silver gold indium sulfide (AgAuIn₂S₄) (I-4) / GAM (remark: without LO-TO splitting) / highest phonon wavenumber at q = 0 (without LO–TO splitting) 296 cm-1
Sc2MoZn (P4/mmm) / PBEsol (remark: without LO-TO splitting) / highest phonon wavenumber at q = 0 (without LO–TO splitting) 249 cm-1
vanadium antimonide (VSb₂) (I4/mcm), -1% biaxial strain parallel to (110) / PET-OMat-S (machine-learned potential) (remark: without LO-TO splitting) / highest phonon wavenumber at q = 0 (without LO–TO splitting) 253 cm-1
ordered InP₀.₇₅Sb₀.₂₅ (R3m) / r²SCAN (remark: without LO-TO splitting) / highest phonon wavenumber at q = 0 (without LO–TO splitting) 323 cm-1
TiTeSe₄ (C2/m) / rVV10 (remark: without LO-TO splitting) / highest phonon wavenumber at q = 0 (without LO–TO splitting) 238 cm-1
GaAl6N4As3 (R3m) / SevenNet-0 (machine-learned potential) (remark: doubtful: it relaxed to a cell whose proportions differ from the given one's by over 8%; without LO-TO splitting) / highest phonon wavenumber at q = 0 (without LO–TO splitting) 596 cm-1
HgSiS (Pmn2₁) / PBEsol (remark: without LO-TO splitting) / highest phonon wavenumber at q = 0 (without LO–TO splitting) 366 cm-1
Y2ScInN4 (P4/mmm) / LDA (remark: without LO-TO splitting) / highest phonon wavenumber at q = 0 (without LO–TO splitting) 503 cm-1
Ti-Ni-Cd compound TiNi₆Cd (P4/mmm) / PET-OMat-S (machine-learned potential) (remark: without LO-TO splitting) / highest phonon wavenumber at q = 0 (without LO–TO splitting) 265 cm-1
La4Se3S3 (Pmc21) / PBEsol (remark: without LO-TO splitting) / highest phonon wavenumber at q = 0 (without LO–TO splitting) 274 cm-1
NiPSe (P3m1), same cell size and shape as NiPTe / rVV10 (remark: without LO-TO splitting) / highest phonon wavenumber at q = 0 (without LO–TO splitting) 267 cm-1
lead selenide (PbSe₂) (I4/mcm), +1.5% biaxial strain parallel to (001) / vdW-DF3-opt2 (remark: without LO-TO splitting) / highest phonon wavenumber at q = 0 (without LO–TO splitting) 249 cm-1
YScIn2N4 (P4/mmm), +3.6% biaxial strain in the (001) plane / LDA (remark: without LO-TO splitting) / highest phonon wavenumber at q = 0 (without LO–TO splitting) 552 cm-1
Nb-Co-Cu compound NbCo₂Cu (Fm-3m) / HSE06 (remark: doubtful: a missing or small moment may come from starting with too little spin, or none; without LO-TO splitting) / highest phonon wavenumber at q = 0 (without LO–TO splitting) 255 cm-1
barium nickel phosphide (BaNi₂P₂) (I4/mmm), pressure: 1.5 GPa / optPBE-vdW (remark: without LO-TO splitting) / highest phonon wavenumber at q = 0 (without LO–TO splitting) 320 cm-1
AlB₄N₅ (I-4) / r²SCAN (remark: without LO-TO splitting) / highest phonon wavenumber at q = 0 (without LO–TO splitting) 1050 cm-1
barium silver titanium fluoride (BaAg₂TiF₈) (P2/m) / r²SCAN (remark: without LO-TO splitting) / highest phonon wavenumber at q = 0 (without LO–TO splitting) 591 cm-1
silver vanadium telluride (Ag₃VTe₄) (P-43m) / PET-MAD-S 1.6 (machine-learned potential) (remark: without LO-TO splitting) / highest phonon wavenumber at q = 0 (without LO–TO splitting) 267 cm-1
rubidium potassium palladium bromide (RbKPdBr₄) (Pmmm), pressure: 6 GPa / vdW-DF2 (remark: without LO-TO splitting) / highest phonon wavenumber at q = 0 (without LO–TO splitting) 233 cm-1
antiperovskite Sr₃PbO (Pm-3m) / vdW-DF2 (remark: without LO-TO splitting) / highest phonon wavenumber at q = 0 (without LO–TO splitting) 227 cm-1
Ti-Zr-Rh compound Ti₄ZrRh (P4/mmm) / PET-OMat-S (machine-learned potential) (remark: without LO-TO splitting) / highest phonon wavenumber at q = 0 (without LO–TO splitting) 289 cm-1
yttrium zinc silicide (Y₃Zn₂Si) (P4/mmm), same cell size and shape as Y₃Zn₂Ga / HSE06 (remark: without LO-TO splitting) / highest phonon wavenumber at q = 0 (without LO–TO splitting) 245 cm-1
alpha-WP₂, +1.5% biaxial strain parallel to (100) / PET-OMat-S (machine-learned potential) (remark: without LO-TO splitting) / highest phonon wavenumber at q = 0 (without LO–TO splitting) 467 cm-1 [measured: unstrained WP2 (C2/m): highest zone-centre phonon 508 cm⁻¹ (single crystal, Raman scattering)]
MgInGaTe₂S₂ (P1) / PET-MAD-S 1.6 (machine-learned potential) (remark: without LO-TO splitting) / highest phonon wavenumber at q = 0 (without LO–TO splitting) 337 cm-1
Li₂SiF₆ (P-31m) / PBEsol (remark: without LO-TO splitting) / highest phonon wavenumber at q = 0 (without LO–TO splitting) 693 cm-1
Li2ZnGeSe4 (I-42m) / PBEsol (remark: without LO-TO splitting) / highest phonon wavenumber at q = 0 (without LO–TO splitting) 375 cm-1
Cs2Ag2HfSe3S (P1) / r²SCAN (remark: without LO-TO splitting) / highest phonon wavenumber at q = 0 (without LO–TO splitting) 351 cm-1
potassium platinum telluride (K₂PtTe₂) (Immm) / PBEsol (remark: without LO-TO splitting) / highest phonon wavenumber at q = 0 (without LO–TO splitting) 188 cm-1
Hg₃SeTe₂ (P3m1) / PBEsol (remark: without LO-TO splitting) / highest phonon wavenumber at q = 0 (without LO–TO splitting) 159 cm-1
Sc2AuIn (P4/mmm), at 1 GPa / LDA (remark: doubtful: differences from other cells or methods may come from unequal k-meshes, smearings or other settings; without LO-TO splitting) / highest phonon wavenumber at q = 0 (without LO–TO splitting) 238 cm-1
zirconium molybdenum nitride (ZrMo₂N₃) (R32) / MACE-MPA-0 (machine-learned potential) (remark: doubtful: it relaxed to a cell whose proportions differ from the given one's by over 8%; without LO-TO splitting) / highest phonon wavenumber at q = 0 (without LO–TO splitting) 498 cm-1
RbLi2SbBr6 (R-3), +0.8% biaxial strain in the (0001) plane / r²SCAN (remark: without LO-TO splitting) / highest phonon wavenumber at q = 0 (without LO–TO splitting) 256 cm-1